Simulation summary

| crystal | space group | case | lab value | method | result |
|---|---|---|---|---|---|
| ordered Mg0.25Zn0.75Se | Pm | keeping the MgZn3S4 lattice | - | DFT (r2SCAN) | computed band gap 2.8 eV |
| In2Mg6Sr | P4/mmm | - | - | hybrid DFT (HSE06) | bulk modulus 36 GPa |
| Ga2Al3As5 | Cm | - | - | GFN1-xTB (tight binding) | bulk modulus 62 GPa |
| Al4Ga4P3As5 | Cm | - | - | MACE-MPA-0 (machine-learned potential) | formation energy -0.5 eV per atom |
| SiP | R-3m | - | SiP (Cmc21): band gap = 1.71 eV | BLYP+D3 | computed smallest direct gap 1.810 eV |
| Pd3Hf2Mg | P4/mmm | - | - | PET-OMat-S (machine-learned potential) | lowest optical phonon at the zone centre (negative if imaginary) 52.63 cm⁻¹ |
| SrBaRb2I6 | R3 | - | - | SCAN+rVV10 | hole mass (harmonic mean over directions) 0.992 m_e |
| Ni2TaP2 | P-3m1 | - | - | PBEsol+DMFT | largest lasting moment of a d shell in the paramagnet 0.057 μB; largest instantaneous moment of a d shell 0.980 μB; mass enhancement of the quasiparticles 1.152 |
| Ge2BiAsSe5 | Cm | - | - | DFT (PBEsol) | formation energy -0.2 eV per atom |
| Ca4NAsTe | Cmcm | - | - | hybrid DFT (HSE06) | computed band gap 1.5 eV |
| AlPS4 | I-4 | +1% biaxial strain parallel to (001) | - | DFT (LDA) | computed band gap 2.3 eV |
| Au2KPSe4 | I222 | 4.5 GPa | - | hybrid DFT (HSE06) | computed smallest direct gap 0.903 eV |
| AuMg3Zn2 | Amm2 | - | - | DFT (LDA) | bulk modulus 83 GPa |
| NbScO4 | C2/m | - | - | hybrid DFT (HSE06) | volume 14 Å³ per atom |
| Zn4MgSe3Te2 | Cm | +1% biaxial strain parallel to (001) | - | DFT (PBEsol) | lowest optical phonon at the zone centre (negative if imaginary) 47.53 cm⁻¹ |
| KSbTe2 | R3m | - | - | PBEsol on HSE06 bands with spin–orbit coupling | electron mobility at 300 K (mean over directions) 208.3 cm²/(V s); electron mobility at 300 K (in the basal plane) 285.9 cm²/(V s); electron mobility at 300 K (along c) 53.24 cm²/(V s); hole mobility at 300 K (mean over directions) 12.04 cm²/(V s); hole mobility at 300 K (in the basal plane) 14.62 cm²/(V s); hole mobility at 300 K (along c) 6.890 cm²/(V s) |
| Ca2N2S | C2/c | - | - | DFT (PBEsol) | elastic Debye temperature 446.2 K |
| ordered Mg0.25Cd0.75Ge2 | R-3m | - | - | MACE-MPA-0 (machine-learned potential) | formation energy 0.1 eV per atom |
| GaNb2C | R-3m | - | - | DFT (r2SCAN) | density of states within about 0.2 eV of the Fermi level 0.433 states/eV per atom; mean Fermi velocity 5.037 10⁵ m/s; Drude plasma energy (mean over directions) 4.955 eV; Drude plasma energy (in the basal plane) 4.965 eV; Drude plasma energy (along c) 4.934 eV; resistivity times mean free path, ρλ (mean over directions) 11.92 10⁻¹⁶ Ω m² |
| Ni2Nb3 | I4/mmm | - | - | DFT (PBEsol) | resistivity times mean free path, ρλ (in the basal plane) 7.187 10⁻¹⁶ Ω m²; resistivity times mean free path, ρλ (along c) 16.55 10⁻¹⁶ Ω m²; Poisson's ratio (Hill average) 0.377 |
| Mg2AuBaSi | I4mm | - | - | hybrid DFT (HSE06) | volume 25 Å³ per atom |
| Zn4Co3Rh | P4/mmm | - | - | PET-OMat-S (machine-learned potential) | elastic constant C44 109.9 GPa; Poisson's ratio (Hill average) 0.338; longitudinal speed of sound in a polycrystal 5.021 km/s; transverse speed of sound in a polycrystal 2.486 km/s; elastic Debye temperature 357.8 K |
| AuMgCsSeS | C2/m | - | - | DFT (r2SCAN) | formation energy -1.2 eV per atom |
| ordered Sc0.2Al0.8N | I-4m2 | - | - | DFT (PBEsol) | bulk modulus 187 GPa |